Simulation summary

1. CaTiPb2O6 (P4mm, tetragonal): HSE06 hybrid DFT calculated band gap 1.68 eV
2. NpNi2Ge2 (P4/mmm, tetragonal), +1.5% uniaxial strain along [001]: HSE12 calculated band gap 0.00 eV
3. r-boron nitride, at 4.5 GPa: B3LYP calculated band gap 5.62 eV [experiment: BN (3-layer polytype, R3m) at ambient pressure: optical gap = 5.95 eV (8 K, micro-photoluminescence)]
4. In5AlN3As3 (P3m1, trigonal): r2SCAN+D3(BJ) calculated band gap 0.00 eV
5. Sr2Ni2CP2 (C2/m, monoclinic): PBEsol+DMFT calculated band gap 0.00 eV
6. Bi2Te3 (R-3c): B1WC calculated band gap 1.00 eV [experiment: Bi2Te3 (rhombohedral tetradymite, R-3m): band gap = 0.15 eV (spectroscopy)]
7. CsCl-type TiAu, at 5 GPa: GGA-PBEsol calculated band gap 0.00 eV
8. V3B4 (Immm): LAK calculated band gap 0.00 eV